Calculations on ordered W0.6Mo0.4O3 [#62] with r2SCAN+rVV10 yield a magnetic moment of 0.00 μB/atom. Calculations on InPO3 [#4] with vdW-DF3-opt2 yield a magnetic moment of 0.00 μB/atom. Calculations on Ti4Ag2SiC2 [#194] with r2SCAN yield a magnetic moment of 0.00 μB/atom. With r2SCAN, we obtain for the zinc tantalum niobium oxide ZnTaNbO6 [#60] a magnetic moment of 0.00 μB/atom. With r2SCAN+rVV10, we obtain for Li2SnTeO6 [#146] a magnetic moment of 0.00 μB/atom. Calculations on HfTi2C2Bi [#194] with r2SCAN yield a magnetic moment of 0.00 μB/atom. With r2SCAN, we obtain for perovskite gadolinium nickelate [#62] (remark: the magnetic order is undecided) a magnetic moment of 1.60 μB/atom. Experiment gives it a saturation moment per atom of 1.5 μB (powder, in a saturating field, 2 K, magnetization to 14 T). Calculations on Gd2Lu2ScH5O5 [#119] with HSE06 yield a magnetic moment of 0.00 μB/atom. With r2SCAN, we obtain for ordered Cd0.8Zn0.2Te0.4Se0.6 [#160] a magnetic moment of 0.00 μB/atom. With r2SCAN, we obtain for Yb4Al2Sb2Se3 [R-3m] a magnetic moment of 0.00 μB/atom. With HSE06, we obtain for HgSi2O4 [#164] a magnetic moment of 0.00 μB/atom. Calculations on LaIr [Cmcm] with r2SCAN+rVV10 yield a magnetic moment of 0.00 μB/atom. Calculations on KThIr3Si3 [P4/nmm] with r2SCAN+rVV10 yield a magnetic moment of 0.00 μB/atom. With HSE06, we obtain for NaLi2SrCaPN4 [#4] a magnetic moment of 0.00 μB/atom. Calculations on the nickel copper antimonide Ni2CuSb2 [#187] with r2SCAN yield a magnetic moment of 0.00 μB/atom. Calculations on KTi5O4Te2 [#123] with PBEsol yield a magnetic moment of 0.00 μB/atom. With r2SCAN, we obtain for the Pt-Au compound Pt3Au2 [#166] a magnetic moment of 0.00 μB/atom. With r2SCAN+rVV10, we obtain for AgHg2BS4 [#31] a magnetic moment of 0.00 μB/atom. With r2SCAN, we obtain for Ti4C3Bi [#194] a magnetic moment of 0.00 μB/atom. With r2SCAN, we obtain for barium zinc germanate [#1] a magnetic moment of 0.00 μB/atom. Calculations on calcium ferrite-type magnesium aluminium oxide with HSE06 yield a magnetic moment of 0.00 μB/atom. Calculations on the thorium silver arsenide ThAg2As2 [#164] with r2SCAN yield a magnetic moment of 0.00 μB/atom. With r2SCAN, we obtain for the Fe-Rh-Al compound FeRhAl2 [#139] a magnetic moment of 0.00 μB/atom. With r2SCAN, we obtain for the tantalum rhenium carbide TaRe2C [#139] a magnetic moment of 0.00 μB/atom.